| Compound | Space group | System | Method | Remark | Result | experimental value |
|---|---|---|---|---|---|---|
| barium indate (Ba2In2O5) | No. 12 | - | PBEsol | - | calculated widest band gap in the vicinity of the Fermi level 1.755 eV; calculated gap between the highest occupied and lowest unoccupied levels 1.755 eV | Ba2In2O5 (Ima2): optical gap = 2.94 eV (at an unstated temperature, by diffuse reflectance spectroscopy, on a polycrystal) |
| chalcopyrite copper indium telluride | - | - | r²SCAN+D3(BJ)-ATM | - | calculated widest band gap in the vicinity of the Fermi level 0.480 eV; calculated gap between the highest occupied and lowest unoccupied levels 0.480 eV | band gap = 0.95 eV (chalcopyrite, 298 K) |
| Y2Sc3In2N7 | R3m | - | TPSSh | - | calculated widest band gap in the vicinity of the Fermi level 1.371 eV; calculated gap between the highest occupied and lowest unoccupied levels 1.371 eV | - |
| cubic cesium manganese chloride | - | neutral oxygen at an interstitial site, periodic cell with 30 atoms | r²SCAN+rVV10 | - | calculated widest band gap in the vicinity of the Fermi level 2.670 eV; calculated gap between the highest occupied and lowest unoccupied levels 2.670 eV | - |
| IrAlF6 | No. 148 | neutral iridium-site vacancy, periodic cell with 32 atoms | B1WC | - | calculated widest band gap in the vicinity of the Fermi level 1.943 eV; calculated gap between the highest occupied and lowest unoccupied levels 1.943 eV; total magnetization of the cell 3 Bohr magnetons; highest spin magnetic moment among all atomic sites 0.703 Bohr magnetons | - |
| 2H-ScCuO2 | No. 194 | platinum-for-copper substitution, substitution level 1/8 | PBEsol | doubtful: the moment doesn't fit the electron count, so bands are partly filled on this k-mesh | calculated widest band gap in the vicinity of the Fermi level 1.701 eV; calculated gap between the highest occupied and lowest unoccupied levels 0.000 eV | undoped ScCuO2 (phase not stated): optical gap = 3.3 eV |
| K2P3 | No. 70 | neutral phosphorus-site vacancy (site 1 of 2), periodic cell with 40 atoms | r²SCAN+D4 | - | calculated widest band gap in the vicinity of the Fermi level 0.516 eV; calculated gap between the highest occupied and lowest unoccupied levels 0.412 eV | - |
| Sn3GeSSe7 | No. 156 | - | HSE06+D3(BJ) | - | calculated widest band gap in the vicinity of the Fermi level 0.838 eV; calculated gap between the highest occupied and lowest unoccupied levels 0.838 eV | - |
| wolframite-type nickel molybdate | - | selenium-for-nickel substitution, substitution level 1/4 | HSE06 | not the ground state; doubtful | calculated widest band gap in the vicinity of the Fermi level 1.419 eV | undoped NiMoO4 (P2/c): band gap = 1.7 eV (polycrystal, 295 K, optical reflectance edge) |
| CsPbInCl6 | No. 149 | - | HSE06 | - | calculated widest band gap in the vicinity of the Fermi level 4.590 eV; calculated gap between the highest occupied and lowest unoccupied levels 4.590 eV | - |
| U3Pd3Sb4 | No. 220 | bismuth-for-antimony substitution, substitution level 1/16 | r²SCANh | - | calculated widest band gap in the vicinity of the Fermi level 0.837 eV; calculated gap between the highest occupied and lowest unoccupied levels 0.837 eV; total magnetization of the cell 24 Bohr magnetons; highest spin magnetic moment among all atomic sites 2.083 Bohr magnetons | - |
| B3 magnesium selenide | - | chromium-for-magnesium substitution, substitution level 1/27 | DD-r²SCANH | doubtful | calculated widest band gap in the vicinity of the Fermi level 2.970 eV; calculated gap between the highest occupied and lowest unoccupied levels 2.970 eV | undoped MgSe (zinc blende, F-43m): band gap = 4.05 eV (300 K) |
| Cu2SiS3 | No. 36 | gallium-for-copper substitution, substitution level 1/12 | MN12-SX | - | calculated widest band gap in the vicinity of the Fermi level 1.811 eV; calculated gap between the highest occupied and lowest unoccupied levels 1.811 eV | undoped Cu2SiS3 (Cc): band gap = 2.56 eV (powder) |
| In6NP5 | No. 156 | - | r²SCANh | - | calculated widest band gap in the vicinity of the Fermi level 0.224 eV; calculated gap between the highest occupied and lowest unoccupied levels 0.224 eV | - |
| Ga3Al5P8 | No. 38 | oxygen-for-phosphorus substitution (site 5 of 6), substitution level 1/16 | PBEsol | - | calculated widest band gap in the vicinity of the Fermi level 0.623 eV; calculated gap between the highest occupied and lowest unoccupied levels 0.000 eV | - |
| InGaO3 II | - | - | RS-DDH | - | calculated widest band gap in the vicinity of the Fermi level 3.696 eV; calculated gap between the highest occupied and lowest unoccupied levels 3.696 eV | InGaO3 (β-Ga2O3 type, C2/m): band gap = 3.3 eV (approximate) |
| rhombohedral perovskite lanthanum aluminate | - | erbium-for-lanthanum substitution, substitution level 1/8 | HSE06 | doubtful | calculated widest band gap in the vicinity of the Fermi level 5.050 eV | undoped LaAlO3 (perovskite, R-3c): band gap = 5.6 eV |
| Hg2Ge2P3As | No. 5 | sulfur-for-phosphorus substitution (site 2 of 2), substitution level 1/12 | HSE06 | - | calculated widest band gap in the vicinity of the Fermi level 0.374 eV; calculated gap between the highest occupied and lowest unoccupied levels 0.000 eV | - |
| chalcopyrite copper gallium sulfide | No. 122 | platinum-for-gallium substitution, substitution level 1/8 | r2SCAN | doubtful: the moment doesn't fit the electron count, so bands are partly filled on this k-mesh | calculated widest band gap in the vicinity of the Fermi level 0.626 eV; calculated gap between the highest occupied and lowest unoccupied levels 0.000 eV | undoped CuGaS2 (chalcopyrite, I-42d): band gap = 2.4 eV (300 K) |
| CsKSeF6 | P312 | - | GW (G₀W₀@r²SCAN) | - | calculated widest band gap in the vicinity of the Fermi level 7.775 eV; calculated gap between the highest occupied and lowest unoccupied levels 7.775 eV | - |
| W4Se3Te5 | No. 156 | antimony-for-tellurium substitution (site 3 of 5), substitution level 1/15 | r2SCAN | doubtful | calculated widest band gap in the vicinity of the Fermi level 0.499 eV | - |
| Ta2VO6 | P42/mnm | Ru substituting for V, 1 in 4 | HSE06 | not the ground state | calculated widest band gap in the vicinity of the Fermi level 1.547 eV; calculated gap between the highest occupied and lowest unoccupied levels 1.547 eV; total magnetization of the cell 9 Bohr magnetons; highest spin magnetic moment among all atomic sites 2.338 Bohr magnetons | - |
| Zn3STe2 | No. 21 | neutral tellurium-on-zinc antisite (next to 2 S and 2 Te), periodic cell with 24 atoms | GW (G₀W₀@r²SCAN) | - | calculated widest band gap in the vicinity of the Fermi level 1.007 eV; calculated gap between the highest occupied and lowest unoccupied levels 1.007 eV | - |
| Ga4P3As | No. 9 | - | GW (G₀W₀@PBE) | - | calculated widest band gap in the vicinity of the Fermi level 1.853 eV; calculated gap between the highest occupied and lowest unoccupied levels 1.853 eV | GaP0.75As0.25 (alloy, F-43m): band gap = 2.12 eV (300 K, indirect, single-crystal epitaxial film, optical measurement) |